[GGA-PBE] hexagonal Na3Sb (space group P63/mmc), (0001) surface, 19.1 Å film: electron affinity = 2.4 eV [observed: Na3Sb (hexagonal, P63/mmc): electron affinity = 2.5 eV (n-type photocathode)]
[LAK] rhombohedral CdPbSeTe (space group R3m): electron effective mass m* = 0.19 m_0
[revPBE] tetragonal InAu3 (space group I4/mmm): DOS near EF (about ±0.2 eV) = 0.298 states/eV per atom, average Fermi velocity = 10.99 10⁵ m/s
[HSE] rhombohedral BiInPCl (space group R3m), sheet, N = 3 layers: calculated E_gap = 0.0 eV
[GGA-PBE] cubic TcCo3 (space group Pm-3m): θD^el = 540.9 K
[GGA-PBE] Y2O3 (space group R-3c), (0001) surface, 14.9 Å film: ionization potential = 3.4 eV
[r²SCAN] δ-TiH2, neutral C interstitial, 48-atom simulation cell: DOS near EF (about ±0.4 eV) = 0.439 states/eV per atom
[GGA-PBE] orthorhombic AgCsCl2 (space group Cmcm), (001) facet, 5.8 Å thin film: average nearest-neighbor distance = 2.789 Å, extent of the slab's atomic coordinates along the surface normal = 3.183 Å, smallest interatomic separation = 2.527 Å
[GGA-PBE] trigonal Ge5Si2C (space group P3m1), (11-20) facet, 3.8 Å thin film: ionization potential = 4.7 eV
[GGA-PBEsol] CdO (space group P42/mnm), (100) surface, 9.2 Å film: ionization potential = 5.6 eV
[GGA-PBE] orthorhombic PtHfSi (space group Pnma), neutral Hf self-interstitial, 24-atom host supercell, chemical potentials taken from the elemental phases (remark: doubtful): ΔEf = 8.3 eV
[GGA-PBEsol] Y2Sc3N5 (space group Immm), (010) surface, 9.4 Å film: ionization potential = 3.2 eV
[AM05] wurtzite ZnTe, (11-20) facet, 8.6 Å thin film: ionization potential = 5.3 eV [observed: ZnTe (cubic): ionisation energy = 5.76 eV (298 K, photoelectric threshold)]
[PET-OMat-S (machine-learned potential)] tetragonal ZnAg2 (space group I4/mmm), Au substituting for Zn, 1 of 9 replaced: substitutional energy = -0.1 eV
[PW91] cubic Si4GeC3 (space group P-43m), H substituting for C, dopant: H, 16.7%: DOS near EF (about ±0.4 eV) = 0.123 states/eV per atom
[GGA-PBEsol] ordered GeS0.25Se0.75, neutral vacant Se site (site 2 of 3) in a sheet, 32-atom host supercell, chemical potentials taken from the elemental phases (remark: doubtful): ΔEf = 2.1 eV
[r²SCAN] hexagonal ZnMg2O3 (space group P-6m2), Au substituting for Mg (site 3 of 3), 1 of 16 replaced: total magnetic moment per cell = 1 Bohr magnetons, largest single-site spin moment (m_max) = 0.464 Bohr magnetons
[GGA-PBEsol] monoclinic Zn3Ga2AlIn3O12 (space group Cm) (remark: doubtful: it includes the strain energy of another functional's geometry): alloy formation enthalpy from the R3m parent compounds InGaZnO4 and InAlZnO4 = -2.262 meV atom⁻¹
[GGA-PBEsol] rhombohedral AlCoO3 (space group R-3), (11-20) facet, 9.6 Å thin film: electron affinity = 5.7 eV
[GGA-PBEsol] orthorhombic RuAsP (space group Pmn2_1), (100) facet, 5.8 Å thin film: surface energy per unit area = 1.8 J/m2
[GGA-PBE] In2GaP2As (space group Imm2), (100) surface, 4.2 Å film: electron affinity = 3.5 eV
[GGA-PBE] orthorhombic IrWO4 (space group Cmmm), (010) facet, 6.6 Å thin film: DOS near EF (about ±0.2 eV) = 0.806 states/eV per atom
[GGA-PBEsol] 6R-CaSi2, neutral vacant Si site (site 1 of 2), 24-atom simulation cell: DOS near EF (about ±0.4 eV) = 0.264 states/eV per atom
[r²SCAN+rVV10] 1T-TaS2 (remark: doubtful: it includes the strain energy of another functional's geometry): formation energy per atom = -1.2 eV per atom [observed: TaS2 (P63/mmc): formation enthalpy = -354 kJ/mol (powder, Kubaschewski's thermochemical tables)]